Calculated properties

Calculations on PtCdInZn (P4mm, no. 99) with GGA-PBEsol yield a density of states within about 0.2 eV of the Fermi energy of 0.247 states/eV per atom and a mean Fermi speed of 10.21 10⁵ m/s. With GGA-PBE, we obtain for Sc5InN6 (Cmmm, no. 65) (under biaxial strain of -3% in the (001) plane, other dimensions fixed) a calculated direct band gap of 0.365 eV. Calculations on WN (P63mc, no. 186) (-1.2% biaxial strain parallel to (10-10)) with PET-OMat-S (machine-learned potential) yield an elastic strain energy of 5.193 meV/atom and a mean in-plane stress σ_∥ (positive = tensile) of -5.618 GPa. With GGA-PBE, we obtain for YAl3O6 (C2/m) a calculated direct band gap of 4.466 eV. Calculations on CaFCl (F-43m, no. 216) with LDA yield a lowest optical-branch frequency at the BZ center (negative for an imaginary mode) of 134.0 cm-1, a one-third of the trace of the high-frequency dielectric tensor of 2.878, a n_avg (long-wavelength limit, mean over directions) of 1.696 and a double refraction (n_e − n_o) of 0.000. Measurements on CaFCl (P4/nmm) find a refractive index of 1.635 (at 589 nm, along c). Calculations on GeIn2S2Te2 (R3m) with rev-vdW-DF2 yield a density of states within about 0.2 eV of the Fermi energy of 0.517 states/eV per atom. With GGA-PBEsol, we obtain for AuTe2I (Pmma) (+3% biaxial strain in the (010) plane, other dimensions held) (remark: doubtful) a density of states within about 0.2 eV of the Fermi energy of 0.120 states/eV per atom. Calculations on MgCuW2O8 (P2, no. 3) with GGA-PBE yield a total magnetic moment per atom of 0.08 μB per atom. With GGA-PBE, we obtain for NbMoCo6 (P-6m2) a volume of 11.7 Å^3/atom. With HSE06@PBE, we obtain for CdAs2 (I4122, no. 98) a calculated direct band gap of 1.384 eV. Calculations on D022 MoAl3 (ε = +1.6% along [110], all other strain components zero) with GGA-PBEsol yield an average nearest-neighbor distance ⟨d_NN⟩ of 2.670 Å, a shortest bond length from Mo to its first coordination sphere of 2.670 Å and a longest Mo bond length in the first coordination shell of 2.819 Å. With LAK, we obtain for BaSrW2O8 (I-4, no. 82) (+1.5% biaxial strain parallel to (001)) an elastic strain energy of 2.240 meV/atom and a mean in-plane stress σ_∥ (positive = tensile) of 1.784 GPa. With GGA-PBE, we obtain for TaNbCo3Ga (P-6m2, no. 187) (uniaxial strain ε = -1.6% along [0001]) a strain averaged over the two transverse directions of 0.498 %. Calculations on MgSiO3 (C2/m, no. 12) (ε = +2.25% along [010], all other strain components zero) with GGA-PBE (remark: without LO-TO splitting) yield a highest Γ-point phonon frequency of 993 cm-1. Measurements on unstrained MgSiO3 (R-3) find a highest zone-centre phonon of 802 cm⁻¹ (powder, 293 K, Raman spectroscopy). Calculations on rock-salt CrN with LDA (VWN) (remark: not the ground state) yield a total magnetic moment per atom of 0.73 μB per atom. With r²SCAN, we obtain for La2BiAlO6 (P-6m2, no. 187) (remark: doubtful) a conduction-band effective mass of 2.89 mₑ. Calculations on Ag2AuSn (Pmm2, no. 25) with r²SCAN (remark: doubtful: it includes the strain energy of another functional's geometry) yield a formation energy of -0.02 eV/atom. With PET-OMAD-S (machine-learned potential), we obtain for Pt2Hg2O7 (Fd-3m, no. 227) (uniaxial strain ε = +1% along [001]) a volume of 11.9 Å^3/atom. Calculations on Sc3CoC4 (Immm, no. 71) (+4.5% biaxial strain parallel to (001)) with GGA-PBEsol yield a density of states within about 0.2 eV of the Fermi energy of 0.492 states/eV per atom, an elastic strain energy of 51.49 meV/atom and a mean in-plane stress σ_∥ (positive = tensile) of 15.58 GPa. Calculations on Mo6GaAs (Pm-3, no. 200) (lattice fixed to that of Mo6GaSb) with rev-vdW-DF2 yield a density of states within about 0.2 eV of the Fermi energy of 0.514 states/eV per atom. Calculations on Cd2SnGeO6 (R3, no. 146) with GGA-PBEsol yield a calculated band-gap energy of 0.98 eV. Calculations on LiFeS2 (P-3m1, no. 164) with vdW-DF-cx yield a calculated band-gap energy of 0.00 eV. Calculations on tetragonal SrTiO3 (I4/mcm, no. 140) (-3% biaxial strain parallel to (001)) with GGA-PBE yield an ε_⊥ (normal to the (001) plane) of 2.409 %. With MACE-MPA-0 (machine-learned potential), we obtain for MgGa2Sb2 (R-3m, no. 166) a bulk modulus B_0 of 40 GPa. Calculations on ordered Mg0.5Zn0.5O (Cm, no. 8) (Cm atomic arrangement with 50% mixed pairs) with GGA-PBE yield a volume of 12.3 Å^3/atom. Calculations on KYHf2O6 (Amm2) with SevenNet-0 (machine-learned potential) yield a volume of 14.0 Å^3/atom. With GGA-PBE, we obtain for ScGaAl2N4 (Pm) (+0.8% biaxial strain in the (001) plane) a low-frequency dielectric constant of 10.8. Calculations on Cs2CdSnBr5Cl (Amm2, no. 38) (lattice fixed to that of Cs2PbSnBr5Cl) with PBE+D3 yield a conduction-band effective mass of 0.30 mₑ. With GGA-PBEsol, we obtain for Pt3NiTi2Si2 (Pm) (remark: doubtful: it includes the strain energy of another functional's geometry) a formation energy of -0.74 eV/atom. Calculations on AlBNAs (P-6m2) with LDA (VWN) yield a calculated band-gap energy of 0.57 eV. With GGA-PBE, we obtain for ZrAlC2 (P4/mmm, no. 123) a density of states within about 0.2 eV of the Fermi energy of 0.614 states/eV per atom, a mean Fermi speed of 4.439 10⁵ m/s, a polycrystalline shear modulus in the Voigt-Reuss-Hill approximation of 100.3 GPa, a Young's modulus (Voigt–Reuss–Hill average) of 255.5 GPa, a C11 of 343.1 GPa and a C12 of 123.5 GPa. Calculations on Pb2TiZrO6 (Pmm2, no. 25) with LDA (remark: doubtful) yield a m_h* (harmonic average over directions) of 0.488 mₑ.